DFT results

When SnCuAg2 [P21/m] (+2.4% (001) biaxial strain, out-of-plane dimension fixed) is calculated with PET-OMat-S (machine-learned potential), the E_strained − E_unstrained is 10.82 meV/atom and the mean in-plane stress σ∥ (positive = tensile) is 3.794 GPa.
When WSSe [P-6m2] is calculated with vdW-DF-cx, the calculated minimum direct band gap is 1.006 eV. As measured, WSSe (alloy, P63/mmc) has an optical gap of 1.77 eV (1 layer, micro-photoluminescence peak).